DFT results

tetragonal CaLa4Zn5 (P4/mmm), (1 1 0) surface, d_slab = 10.4 Å; r2SCAN+rVV10; electronic DOS in a window of about ±0.2 eV centered on the Fermi energy: 0.721 states/eV per atom
Ga8P2As3Sb3 (P3m1), neutral Sb-on-As antisite (site 2 of 3), 48-atom cell, from the pure elements; LDA (remark: doubtful: it includes the strain energy of another functional's geometry); ΔEf: 0.27 eV
tetragonal Zr5TaZn4 (P4/mmm), (1 1 0) surface, d_slab = 9.4 Å; BEEF-vdW; workfunction: 4.11 eV
TaNiGa (P31m); SG4; electronic DOS in a window of about ±0.4 eV centered on the Fermi energy: 0.575 states/eV per atom
tetragonal Pd2AuZn (P4/mmm); HSE03+SOC; calculated band-gap energy: 0.00 eV
monoclinic NaOsOCl4 (C2/m); optB88-vdW (remark: doubtful); net magnetization: 0.02 μB per atom
rhombohedral CuPtF6 (R-3), (10-10) surface, d_slab = 5.8 Å; r2SCAN; conduction band minimum below the vacuum level: 8.73 eV
hexagonal YInO3 (P63cm); r2SCAN0; calculated maximum bandgap in the neighbourhood of the Fermi energy: 4.576 eV; calculated electronic gap between occupied and empty levels: 4.576 eV; vs experiment: band gap 3.8 eV (powder, diffuse reflectance edge)